Calculated properties

According to hybrid DFT (HSE06), the (100) surface plane of Ga₃NiSr (I4mm, No. 107) (6.4 Å film) has a computed VBM–CBM gap of 0.00 eV.

According to DFT (r2SCAN), a neutral Ru vacancy (site 3 of 3) in Al₆Ru₅ (C2/m, No. 12) (33-atom cell) has a mean density of states in a window of roughly ±0.4 eV centred on E_F of 0.565 states/eV per atom.

According to HISS+SOC, a (110)-oriented film of CuAu₂Ta (about 8 Å thick, with Li for the outermost Au) has a work function of 3.36 eV.

According to DFT (r2SCAN), beta-gallium sesquioxide has a unit cell dimension a of 12.26 Å, a lattice parameter b of 3.039 Å and a lattice parameter c of 5.808 Å. When Ga2O3 (C2/m) is measured, a = 12.2 Å (beta (monoclinic), 300 K, on the paper's own axes).

At the hybrid DFT (HSE06) level, Chevrel-phase Mo₃Te₄ shows a computed largest eigenvalue gap in the neighborhood of the Fermi level of 1.024 eV. When Mo3Te4 (R-3) is measured, the band gap is 0 eV (hR15, a metal, no gap).

According to DFT (LDA), In₂MgSe₂Te₂ (C2, No. 5) has an enthalpy of formation of -0.57 eV/atom.

At the BEEF-vdW level, the (112̄0) surface plane of TaZr₂SiC₄ (P3m1, No. 156) (8.5 Å film) shows a mean density of states in a window of roughly ±0.2 eV centred on E_F of 0.298 states/eV per atom.

According to DFT (LDA), the (010) surface plane of Cu₅RuTi₆ (Cmm2, No. 35) (13.1 Å film) has a mean density of states in a window of roughly ±0.2 eV centred on E_F of 0.844 states/eV per atom.

At the DFT (r2SCAN) level, a (11-20) film of Zr4GeC2As (about 8 Å thick, with Ti for the outermost Zr) shows a mean density of states in a window of roughly ±0.2 eV centred on E_F of 0.336 states/eV per atom, a DOS spin polarization near E_F of 8.47 % and a maximum local spin moment of 0.303 Bohr magnetons.

According to hybrid DFT (HSE06), ZnCdSeTe (I2₁2₁2₁, No. 24) has a computed largest eigenvalue gap in the neighborhood of the Fermi level of 1.595 eV and a computed energy of the lowest unoccupied state relative to the highest occupied state of 1.595 eV.

At the DFT (r2SCAN) level, Ga₃AlY₄O₁₂ (P1̄, No. 2) shows a CBM effective mass of 0.50 m₀.

According to hybrid DFT (HSE06), Al₄NP₃ (Amm2, No. 38) has a computed largest eigenvalue gap in the neighborhood of the Fermi level of 0.439 eV and a computed energy of the lowest unoccupied state relative to the highest occupied state of 0.439 eV.